Calculations on byströmite (MgSb$_2$O$_6$) with Boltzmann equation in the hybrid HSE06 yield a relative coherence contribution to the lattice thermal conductivity at 300 K (BTE, HSE06) of 0.98 %, a ratio of maximum to minimum directional lattice thermal conductivity at 300 K from the Boltzmann transport equation with HSE06 of 1.19, a κ$_L$ along the lowest-κ$_L$ direction (HSE06, 300 K) of 26.97 W m⁻¹ K⁻¹, a phonon ⟨Γ/ω⟩ at 300 K (HSE06, BTE) of 0.74 % and an average lattice thermal conductivity at 300 K from the Boltzmann transport equation (HSE06) of 28.67 W m⁻¹ K⁻¹.
With Boltzmann equation in the hybrid HSE06, we obtain for CrVMoO$_7$ (P$\bar{1}$) a relative coherence contribution to the lattice thermal conductivity at 300 K (BTE, HSE06) of 11.33 % and a phonon ⟨Γ/ω⟩ at 300 K (HSE06, BTE) of 2.13 %.
With Boltzmann equation in the hybrid HSE06, we obtain for Be$_2$TeSe (I$\bar{4}$2d) a relative coherence contribution to the lattice thermal conductivity at 300 K (BTE, HSE06) of 0.00 %, a ratio of maximum to minimum directional lattice thermal conductivity at 300 K from the Boltzmann transport equation with HSE06 of 1.01, a lattice thermal conductivity along the least conductive direction at 300 K (BTE, HSE06) of 46.13 W m⁻¹ K⁻¹, a phonon ⟨Γ/ω⟩ at 300 K (HSE06, BTE) of 0.20 % and a κ$_l$,avg (HSE06, T = 300 K) of 46.3 W m⁻¹ K⁻¹.
Calculations on CuZn$_3$InS$_5$ (P1) with Boltzmann equation in the hybrid HSE06 yield a relative coherence contribution to the lattice thermal conductivity at 300 K (BTE, HSE06) of 1.94 %, a ratio of maximum to minimum directional lattice thermal conductivity at 300 K from the Boltzmann transport equation with HSE06 of 1.16, a lattice thermal conductivity along the least conductive direction at 300 K (BTE, HSE06) of 10.79 W m⁻¹ K⁻¹, a mode-averaged phonon linewidth normalized by frequency at 300 K with the HSE06 hybrid functional of 2.3 % and an average lattice thermal conductivity at 300 K from the Boltzmann transport equation (HSE06) of 11.51 W m⁻¹ K⁻¹.
With Boltzmann equation in the hybrid HSE06, we obtain for Pm2Se3 (Pnma) a relative coherence contribution to the lattice thermal conductivity at 300 K (BTE, HSE06) of 9.38 %, a HSE06 anisotropy ratio (max/min) of the lattice thermal conductivity at 300 K of 1.61, a κ$_L$ along the lowest-κ$_L$ direction (HSE06, 300 K) of 1.78 W m⁻¹ K⁻¹, a mode-averaged phonon linewidth normalized by frequency at 300 K with the HSE06 hybrid functional of 1.3 % and an average lattice thermal conductivity at 300 K from the Boltzmann transport equation (HSE06) of 2.15 W m⁻¹ K⁻¹.
With Boltzmann equation in the hybrid HSE06, we obtain for cubic perovskite KTaO$_3$ a relative coherence contribution to the lattice thermal conductivity at 300 K (BTE, HSE06) of 10.41 %, a ratio of maximum to minimum directional lattice thermal conductivity at 300 K from the Boltzmann transport equation with HSE06 of 1.00, a lattice thermal conductivity along the least conductive direction at 300 K (BTE, HSE06) of 6.39 W m⁻¹ K⁻¹, a phonon ⟨Γ/ω⟩ at 300 K (HSE06, BTE) of 4.81 % and a κ$_l$,avg (HSE06, T = 300 K) of 6.39 W m⁻¹ K⁻¹. When it is measured, the thermal conductivity is 13.4 W/(m K) (300 K, 3-omega).
Calculations on Ge(TeO3)2 (P21/c) with Boltzmann equation in the hybrid HSE06 yield a relative coherence contribution to the lattice thermal conductivity at 300 K (BTE, HSE06) of 3.05 %, a ratio of maximum to minimum directional lattice thermal conductivity at 300 K from the Boltzmann transport equation with HSE06 of 2.47, a lattice thermal conductivity along the least conductive direction at 300 K (BTE, HSE06) of 4.33 W m⁻¹ K⁻¹, a phonon ⟨Γ/ω⟩ at 300 K (HSE06, BTE) of 1.37 % and a κ$_l$,avg (HSE06, T = 300 K) of 6.98 W m⁻¹ K⁻¹.
Calculations on Ca$_2$Hf$_7$O$_{16}$ (R$\bar{3}$) with Boltzmann equation in the hybrid HSE06 yield a relative coherence contribution to the lattice thermal conductivity at 300 K (BTE, HSE06) of 14.39 %, a ratio of maximum to minimum directional lattice thermal conductivity at 300 K from the Boltzmann transport equation with HSE06 of 1.05, a κ$_L$ along the lowest-κ$_L$ direction (HSE06, 300 K) of 4.27 W m⁻¹ K⁻¹, a phonon ⟨Γ/ω⟩ at 300 K (HSE06, BTE) of 2.82 % and an average lattice thermal conductivity at 300 K from the Boltzmann transport equation (HSE06) of 4.42 W m⁻¹ K⁻¹.
With Boltzmann equation in the hybrid HSE06, we obtain for cubic La2O3 (Ia-3) a relative coherence contribution to the lattice thermal conductivity at 300 K (BTE, HSE06) of 12.16 %, a ratio of maximum to minimum directional lattice thermal conductivity at 300 K from the Boltzmann transport equation with HSE06 of 1.00, a κ$_L$ along the lowest-κ$_L$ direction (HSE06, 300 K) of 6.37 W m⁻¹ K⁻¹, a phonon ⟨Γ/ω⟩ at 300 K (HSE06, BTE) of 2.44 % and an average lattice thermal conductivity at 300 K from the Boltzmann transport equation (HSE06) of 6.37 W m⁻¹ K⁻¹.
Calculations on Hf2AlN MAX phase (P63/mmc) with Boltzmann equation in the hybrid HSE06 yield a relative coherence contribution to the lattice thermal conductivity at 300 K (BTE, HSE06) of 0.18 % and a phonon ⟨Γ/ω⟩ at 300 K (HSE06, BTE) of 0.54 %.
With Boltzmann equation in the hybrid HSE06, we obtain for Mn$_4$Ta$_2$O$_9$ (P$\bar{3}$c1) a relative coherence contribution to the lattice thermal conductivity at 300 K (BTE, HSE06) of 14.61 % and a mode-averaged phonon linewidth normalized by frequency at 300 K with the HSE06 hybrid functional of 3.4 %.
With Boltzmann equation in the hybrid HSE06, we obtain for GeAsN$_3$ (P2$_1$) a relative coherence contribution to the lattice thermal conductivity at 300 K (BTE, HSE06) of 0.22 %, a ratio of maximum to minimum directional lattice thermal conductivity at 300 K from the Boltzmann transport equation with HSE06 of 1.21, a lattice thermal conductivity along the least conductive direction at 300 K (BTE, HSE06) of 41.55 W m⁻¹ K⁻¹, a phonon ⟨Γ/ω⟩ at 300 K (HSE06, BTE) of 0.52 % and a κ$_l$,avg (HSE06, T = 300 K) of 46.4 W m⁻¹ K⁻¹.